Q: What does DFT (r2SCAN) give for the (0001) surface of Na2Se2 in P6_3/mmc?
A: The specific surface energy is 0.4 J/m2.

Task: estimate the r²SCAN+rVV10 result for BiIn3Te2 in P-3m1.
Answer: net magnetic moment μ 0.0 μB per atom

Experimentally, Co2FeGa (Fm-3m) has a formation enthalpy of -103.2 kJ/mol (powder, 298 K, high-temperature direct synthesis calorimetry).
Task: estimate the DFT (r2SCAN) result for L21 Co2FeGa.
Answer: formation enthalpy -0.3 eV/atom

Task: estimate the DFT (r2SCAN) result for the (151) surface of SrAg4Ge2 in Cmmm.
Answer: E_vac − E_F 3.7 eV

Task: estimate the DFT (r2SCAN) result for VW2MnB4 in Imm2.
Answer: photon-energy span of the hyperbolic band 0.00 eV, chroma in the L*a*b* color space 3, L* colour parameter 78.7, CIELAB a* 0.00, CIELAB yellow-blue coordinate b* 3 and smallest principal plasma frequency ħω_p 2.03 eV

Experiment gives YAuGe (P63mc) a volume of 20.52 Å³/atom (diffraction).
Q: What does DFT (r2SCAN) give for YAuGe in P6_3mc?
A: The volume is 21 Å³/atom.

Task: estimate the AMSET (on r²SCAN's bands) result for defect chalcopyrite HgIn2Te4 in I-4 (wavelength: 670, thickness: 2500, diameter: 30, bias: 5, gap: HSE06, bands: semilocal, hole mobility: 15, shift: 0.8) (remark: with an input set by hand).
Answer: electron mobility in the photodiode 588.5 cm2/V·s

Q: What does r²SCAN+rVV10 give for CuPS in Pnma?
A: The net magnetic moment μ is 0.0 μB per atom.

Q: What does r²SCAN+U give for perovskite Mn2FeSbO6?
A: The calculated E_g is 1.8 eV.

Q: What does r²SCAN+rVV10 give for the (110) surface of Ba3ThS7 in Imm2?
A: The specific surface energy is 0.7 J/m2.

Task: estimate the DFT (r2SCAN) result for Sr6RhPt in P-31c.
Answer: resistivity ρ at 300 K 38 μΩ-cm

Q: What does DFT (r2SCAN) give for HfZr2Bi3 in Cmcm?
A: The net magnetic moment μ is 0.0 μB per atom.